First-principles data

HSE06 hybrid DFT predicts that Au2In2S3Se in C2, No. 5 has a calculated band gap of 2.3 eV. vdW-DF3-opt2 gives Pt4AlGa3 in Im-3m a density of states within about 0.4 eV of the Fermi level of 0.417 states/eV per atom and a highest zone-centre vibration of the computed cell of 225.1 cm⁻¹. r²SCAN+D3(BJ)-ATM gives B-V2O5 in C2/c (+3% biaxial strain in the (010) plane) a volume of 10 Å³/atom. In experiments on unstrained V2O5 (Pmmn), the volume is 12.80 Å³/atom (292 K, diffraction). DFT (PBEsol) predicts that SrLaAu2P2 in P-3m1 (-1.2% uniaxial strain along [11-20]) has a volume of 22 Å³/atom. PBE0 gives BaMg2O3 in Immm, No. 71 ((100) in-plane biaxial strain of +0.8%) a calculated band gap of 5.4 eV. r2SCAN meta-GGA predicts that ZnCuSb2 in Amm2, No. 38 has a phonon-limited resistivity at 300 K of 17 μΩ cm. HSE06 hybrid DFT gives Cu2HgSiSe4 in I-42m a lowest optical phonon at the zone centre (negative if imaginary) of 38.08 cm⁻¹. PET-OMat-S (machine-learned potential) predicts that MgHgSn2As4 in I-4, No. 82 (remark: without LO-TO splitting) has a highest zone-center phonon frequency of 269 cm-1. TASK predicts that VFeCoIn in F-43m, No. 216 (remark: not the ground state; doubtful) has a net magnetic moment of 0.5 μB/atom. r2SCAN meta-GGA gives Y2LuAlS6 in R3 a lattice constant a of 6.663 Å, a lattice constant c of 17.62 Å, a density of 4.206 g/cm³ and a mean distance to the nearest neighbour of 2.523 Å. r2SCAN meta-GGA gives RbKLiAs in P21/m, No. 11 a mean electron effective mass of 0.20 m_e. HSE06 hybrid DFT predicts that In2AlNSb2 in P3m1, No. 156 (remark: without LO-TO splitting) has a highest zone-center phonon frequency of 696 cm-1.